Simulation summary

DFT (r2SCAN) predicts that LaTiO2N (Imma) has an E_f of -2.95 eV/atom. r²SCAN+U+rVV10 predicts that CoRuI5 (C2/m, No. 12) has a volume of 32.0 Å^3/atom. r²SCAN+rVV10 predicts that NaInCl2F2 (P2/c, No. 13) has a crystallographic density Dx of 3.64 g/cc, an E_hull (compound itself excluded from the hull) of 38 meV/atom and a cohesive energy (E_coh) of 3.63 eV/atom. a fit to the RPA's screening (on r²SCAN's bands) gives α-Sr3(PO4)2 an inverse screening radius of 1.47 Å⁻¹. DFT (r2SCAN) predicts that Ba2SrTaO6 (I4/m, No. 87) has a volume of 16.4 Å^3/atom. DFT (r2SCAN) gives Mn4O3 (I222) a largest atomic magnetic moment of 3.68 Bohr magnetons, a saturation magnetisation μ_0M_s of 0.00 T and a FM stabilisation energy against the most favourable competing order of -368.3 meV per magnetic atom. r²SCAN+rVV10 gives RaAg2Hg2S4 (P4/nbm, No. 125) a net magnetization of 0.00 μ_B/atom. HSE06 with spin-orbit coupling gives K2BiScTe4 (P2/m, No. 10) a theoretical band-gap energy of 1.37 eV. DFT (r2SCAN) predicts that K3Ti4F18 (R3, No. 146) (remark: the magnetic order is undecided) has a net magnetization of 0.04 μ_B/atom. DFT (r2SCAN) gives red lead (Pb3O4) a volume of 18.8 Å^3/atom. In experiments on it, the volume is 18.20 Å³/atom (293 K, diffraction). PBEsol+DMFT at 600 K with a fixed double counting predicts that L10 MnAl has a magnetic-ion share of the DMFT DOS at the gap edge where that share is smaller (0 if gapless or if a wide band sets the gap) of 0.0 % and a site-averaged persistent magnetic moment μ_Mn in DMFT of 2.6 Bohr magnetons. r²SCAN+U predicts that RaMnO2 (C2/c, No. 15) has a theoretical minimum direct band gap of 1.56 eV.